Simulation summary

Formula	Space group	System	observed	Method	Result
InSe	Pnnm	relaxed from the Pnnm structure	InSe (R3m): formation enthalpy -118 kJ/mol (powder, 298 K, standard enthalpy from Barin's thermochemical tables)	DFT-LDA	ΔE_f -0.5 eV atom⁻¹
GeSiO4	P21212	-	-	MACE-MPA-0 (machine-learned potential)	cell volume per atom 9 Å^3/atom